Simulation summary

Within DFT-PBEsol, Bi$_{4}$O$_{7}$ (P$\bar{1}$, #2) is found to have a min. optical phonon freq. at Γ (imag. as negative) of 44.77 cm-1.
RbSbO$_{2}$ (C2/c, #15) was studied in MACE-MPA-0 (machine-learned potential), where its heat of formation equals -1.65 eV per atom.
Within HISS, NbAuLi (Cmme, #67) (at 3 GPa) is found to have a DOS within ~0.2 eV of E$_{F}$ of 0.309 states/eV per atom.
Within WC, NbV2B6 (P6/mmm) is found to have a heat of formation of -0.74 eV per atom.
Within DFT-HSE06, Ba$_{2}$SrBr$_{6}$ (P$\bar{6}$2m, #189) is found to have a theoretical band gap E$_{g}$ of 4.78 eV.
GeSbS$_{3}$ (R3m, #160) was studied in DFT (LDA), where its heat of formation equals -0.30 eV per atom.
Sc2RuPd (P4/mmm) was studied in PET-OMat-S (machine-learned potential) (remark: without LO-TO splitting), where its ω$_{max}$(Γ) equals 314 cm-1.
Within PET-OMAD-S (machine-learned potential), Ba$_{2}$Au$_{3}$Si (Pmm2, #25) is found to have a min. optical phonon freq. at Γ (imag. as negative) of 50.57 cm-1.
Within DFT-r2SCAN, Sr$_{2}$Na$_{2}$AsPO$_{8}$ (Amm2, #38) is found to have a m$_{e}$* of 0.49 m_0.
Within DFT-HSE06, TaPt$_{2}$ (Immm, #71) is found to have a cell volume per atom of 15.7 Å³/atom. Experimentally, TaPt2 (Cmcm) has a volume of 15.90 Å³/atom (diffraction).
wurtzite-derived Zn$_{3}$MoN$_{4}$ was studied in PET-OMat-S (machine-learned potential), where its cell volume per atom equals 12.5 Å³/atom. Experiment gives Zn3MoN4 (Pmn21) a volume of 12.33 Å³/atom (295 K, diffraction).
Cs$_{2}$KMoBrF$_{5}$ (I4mm, #107) (+1.5% biaxial strain in the (001) plane) was studied in DFT-r2SCAN, where its net magnetization equals 0.30 μB per atom.